First-principles data

Crystal  Symmetry  Case  Functional  net spin moment [Bohr magnetons per atom]  measured
CsUCuSe3  Cmcm  -  HSE06  0.33  -
RbCrS2O8  P-3  -  r2SCAN  0.25  saturation moment per atom = 0.25 μB (powder, 1.8 K, magnetisation against field)
Fe3Pt2Ni5  P3m1  -  MVS  1.29  -
HfFe2O  Cmmm  magnetic configuration: parallel  PBEsol  1.28  -